Calculated properties

DFT-r2SCAN run on Sc6Zr2CN6 (space group Fm-3m) finished: volumetric mass density = 4.83 g cm⁻³, energy above the convex hull of competing phases = 64 meV per atom, cohesive energy Ec = 6.62 eV atom⁻¹, D(EF) = 0.19 per eV per atom
DFT-r2SCAN run on antiperovskite Mn3NNi (space group Pm-3m) finished: bulk elastic modulus = 137 GPa
r2SCAN+rVV10 run on Al2Ge2S7 (space group Imm2) finished: volumetric mass density = 2.91 g cm⁻³, energy above the convex hull of competing phases = 32 meV per atom, cohesive energy Ec = 4.14 eV atom⁻¹
r2SCAN+rVV10 run on GeTe5Tl2 (space group I4/mcm) finished: net magnetic moment μ = 0.00 μ_B/atom
HSE06 with spin-orbit coupling where it matters run on Ag2O4SiZn (space group Pc), carriers: electrons finished: effective mass of electrons = 0.38 m0
DFT-HSE06 run on O5Rb4Te (space group P-1) finished: computed Eg^dir = 3.35 eV
r2SCAN+rVV10 run on As2Ge3Pt4Te3 (space group R3) finished: rigidity modulus = 80 GPa, E = 199 GPa
HSEsol run on I2Zr (space group P6_3/mmc) finished: net magnetic moment μ = 0.00 μ_B/atom
DFT-r2SCAN run on monoclinic HfO2 finished: formation enthalpy = -3.80 eV atom⁻¹ [expt.: formation enthalpy -1144.7 kJ/mol (monoclinic, 298 K)]
a calculation of effective masses (r2SCAN on HSE06's structure, without spin-orbit coupling) run on F5Ga3O8Se2 (space group C2/c) finished: splitting between the spin-up and spin-down conduction band minima = 0.00 eV, energy separation to the next conduction band at the CBM = 0.96 eV, closest approach in energy of the top valence band to the next lower band around the VBM = 0.00 eV, hole effective mass in the lightest direction = 4.04 m0, absolute VBM offset between spin channels = 0.00 eV, energy separation to the next band at the valence band maximum = 0.02 eV
DFT-r2SCAN run on FeH6LiY (space group F-43m) finished: volumetric mass density = 3.61 g cm⁻³, energy above the convex hull of competing phases = -84 meV per atom, cohesive energy Ec = 3.25 eV atom⁻¹
DFT-r2SCAN run on Fe3N (space group C222_1) finished: bulk elastic modulus = 171 GPa [expt.: Fe3N (P6322): bulk modulus 154 GPa (powder, synchrotron X-ray diffraction in a diamond anvil cell)]
DFT-r2SCAN run on CsInZrTe3 (space group P21/c) finished: net magnetic moment μ = 0.00 μ_B/atom
DFT-r2SCAN run on B2Cr (space group R-3m) finished: rigidity modulus = 251 GPa, E = 579 GPa [expt.: B2Cr (P6/mmm): shear modulus 175 GPa (single crystal, 300 K, rectangular parallelepiped resonance), Young's modulus 540 GPa]
DFT-r2SCAN run on CoSbTe (space group Pmn21) finished: volumetric mass density = 8.16 g cm⁻³, energy above the convex hull of competing phases = -21 meV per atom, cohesive energy Ec = 3.36 eV atom⁻¹, D(EF) = 0.22 per eV per atom [expt.: CoSbTe (marcasite type, Pnnm): density 8.11 g/cm³ (298 K, X-ray density)]
r2SCAN, of the electrons alone, at long wavelengths run on BiNa2SbSe4 (space group P2_1/m) finished: double refraction = 0.938, index of refraction (n) = 3.098
DFT-r2SCAN run on B6NbTi2 (space group R-3m) finished: bulk elastic modulus = 274 GPa
r2SCAN+rVV10 run on (101) BF7S surface (space group I222) finished: specific surface energy = 0.06 J/m2
r2SCAN+rVV10 run on Cd2HgS2Se (space group I-4m2) finished: formation enthalpy = -0.56 eV atom⁻¹
DFT-r2SCAN run on protoenstatite (MgO3Si), (010) slab finished: specific surface energy = 1.26 J/m2
r2SCAN+rVV10 run on AsAuRa2 (space group Fm-3m) finished: bulk elastic modulus = 38 GPa
DFT-r2SCAN run on Li2Rh (space group P6_3/mmc) (remark: the magnetic order is undecided) finished: largest atomic magnetic moment = 0.15 Bohr magnetons, saturation magnetisation μ_0M_s = 0.00 T, unsigned degree of spin polarisation at EF = 0.00 %, energy advantage of parallel spin alignment over the best alternative arrangement = 0.0 meV per magnetic atom
r2SCAN+rVV10 run on ClHfK2Te2 (space group P-3m1) (remark: the magnetic order is undecided) finished: largest atomic magnetic moment = 0.09 Bohr magnetons, saturation magnetisation μ_0M_s = 0.01 T, unsigned degree of spin polarisation at EF = 15 %, energy advantage of parallel spin alignment over the best alternative arrangement = 1 meV per magnetic atom
r2SCAN+U run on Fe2GaLiO8Rh2 (space group P4_32_12) finished: bulk elastic modulus = 184 GPa